Compound & Space group & System & Method & Result & expt. \\
\hline
In$_{5}$Al$_{2}$As$_{5}$Sb$_{2}$ & R3m & Si atom occupying an Al lattice site (next to 1 As and 3 Sb), 16.7% Si & DFT (r2SCAN) & lattice constant a 4.342 Å; lattice constant c 73.96 Å; mean distance from the doped site to its 4 nearest neighbours 2.578 Å; change in volume per atom 0.183 % & - \\
Hg-Ti compound HgTi$_{3}$ & Pm$\bar{3}$m & Ga atom occupying a Hg lattice site, 1 in 8 & DFT-LDA & lattice constant a 4.022 Å; mean distance from the doped site to its 12 nearest neighbours 2.783 Å; change in volume per atom -1.050 % & - \\
Bi2Se2Te & - & sheet & DFT (PBE) & lattice constant a 4.269 Å; mean distance to the nearest neighbour 2.965 Å; height between the outermost atoms 7.296 Å; mean distance from Bi to its 6 nearest neighbours 3.077 Å & - \\
HfTiN2 & P4/mmm & - & DFT-LDA & lattice constant a 3.072 Å; lattice constant c 4.343 Å & - \\
β-silver selenide & - & P atom occupying a Se lattice site, 1 in 8 & DFT (PBE) & lattice constant a 4.339 Å; lattice constant b 7.027 Å; lattice constant c 8.031 Å; mean distance from the doped site to its 6 nearest neighbours 2.575 Å; change in volume per atom -0.740 % & - \\
Bi2Sb2STe5 & Cm & Cd substituting for Sb (site 1 of 2), 1 in 6 & r2SCAN+D3(BJ) & lattice constant a 7.386 Å; lattice constant b 4.266 Å; lattice constant c 20.33 Å; mean distance from the doped site to its 6 nearest neighbours 3.058 Å; change in volume per atom -1.164 % & - \\
ordered Mg$_{0.25}$Cd$_{0.25}$Zn$_{0.5}$S & R3m & - & DFT (PBEsol) & lattice constant a 3.917 Å; lattice constant c 38.64 Å & - \\
ScGeSbTe$_{4}$ & R3m & - & rev-vdW-DF2 & lattice constant a 4.188 Å; lattice constant c 41.20 Å & - \\
B1 hafnium carbide & - & W atom occupying a Hf lattice site, 6.25% W & DFT (PBEsol) & lattice constant a 4.584 Å; mean distance from the doped site to its 6 nearest neighbours 2.229 Å; change in volume per atom -1.342 % & - \\
cubic perovskite RbZnF3 & Pm-3m & Al substituting for Zn, 1 in 8 & DFT (PBEsol) & lattice constant a 4.129 Å; mean distance from the doped site to its 6 nearest neighbours 1.841 Å; change in volume per atom 1.357 % & - \\
CdI2-type iron(II) bromide & P$\bar{3}$m1 & - & rev-vdW-DF2 & lattice constant a 3.674 Å; lattice constant c 6.214 Å; density 4.930 g/cm³; mean distance to the nearest neighbour 2.602 Å; mean spacing of the layers 6.214 Å & a = 3.74, c = 6.17 Å (CdI2 type), density = 4.636 g/cm³ (C6) \\
sodium manganese oxide (Na$_{14}$Mn$_{2}$O$_{9}$) & P$\bar{3}$ & - & DFT (PBEsol) & lattice constant a 6.644 Å; lattice constant c 9.289 Å & a = 6.669, c = 9.353 Å (diffraction) \\